Task: estimate the HSE06 result for KSb3O4Cl2 in Amm2.
Answer: calculated band gap 2.98 eV

Task: estimate the HSE06 result for ordered Mg0.5Hg0.25Cd0.25Se in #121.
Answer: calculated band gap 1.98 eV

Task: estimate the HSE06 result for CsRbMgPb in #40.
Answer: calculated band gap 0.22 eV

Task: estimate the HSE06 result for BaGaPaO5 in C2/c.
Answer: calculated band gap 5.29 eV

Task: estimate the HSE06 result for Cr5Al in #65.
Answer: calculated band gap 0.07 eV

Q: What does HSE06 give for Rb3Ca2US6 in #12?
A: The calculated band gap is 2.92 eV.

Q: What does HSE06 give for double perovskite cesium silver indium bromide?
A: The calculated band gap is 1.28 eV.
Measurements on Cs2AgInBr6 (Fm-3m) find an optical gap of 2.36 eV (powder, diffuse reflectance).

Q: What does r²SCAN give for Zr3TaSi2 in #42?
A: The calculated band gap is 0.00 eV.

Task: estimate the HSE06 result for Rb2Pb(OH)6 in R-3.
Answer: calculated band gap 3.79 eV

Task: estimate the HSE06 result for RbC2N3 in #14.
Answer: calculated band gap 4.95 eV

Q: What does HSE06 give for CdOsBr6 in #12?
A: The calculated band gap is 1.74 eV.

Task: estimate the GW (G0W0@r2SCAN) result for Ba2SrIrO6 in C2/m.
Answer: calculated band gap 1.74 eV

Task: estimate the r2SCAN+rVV10 result for Fr2SnAs2S6 in #164.
Answer: calculated band gap 0.60 eV

Task: estimate the HSE06 result for Mn2AtBr3 in P-3m1.
Answer: calculated band gap 3.31 eV

Task: estimate the GW (G0W0@r2SCAN) result for pseudobrookite-type Sc2TiO5.
Answer: calculated band gap 5.41 eV

Task: estimate the HSE06 result for TlCu2MnTe4 in #121.
Answer: calculated band gap 0.00 eV

Q: What does HSE06 give for Tl2UO2(TeO3)2 in P21/c?
A: The calculated band gap is 3.28 eV.

Task: estimate the HSE06 result for Rb12PuO7 in R-3.
Answer: calculated band gap 0.00 eV

Q: What does HSE06 give for YCu5S4 in #71?
A: The calculated band gap is 1.36 eV.

Q: What does r²SCAN give for Ta4MoFe in P4/mmm?
A: The calculated band gap is 0.00 eV.

Q: What does HSE06 give for SrPd3O6 in #65?
A: The calculated band gap is 1.03 eV.

Q: What does HSE06 give for ThCr2Si2-type TlCo2Se2?
A: The calculated band gap is 0.86 eV.

Q: What does r2SCAN+U give for Na2TiVO5 in #36?
A: The calculated band gap is 1.72 eV.

Q: What does HSE06 give for LaIrPdSn2 in P4/nmm?
A: The calculated band gap is 0.00 eV.